First-principles data

At the GW (G0W0 from PBE) level, MgO [Fm-3m] (+2.4% biaxial strain in the (111) plane) shows a calculated lowest direct bandgap of 6.260 eV. Measurements on unstrained MgO (Fm-3m) find a band gap of 7.8 eV. At the PBE level, Na₃VAs₂Cl₂ [Fmm2] (at 2 GPa) shows a cell volume per atom of 23.1 Å³/atom.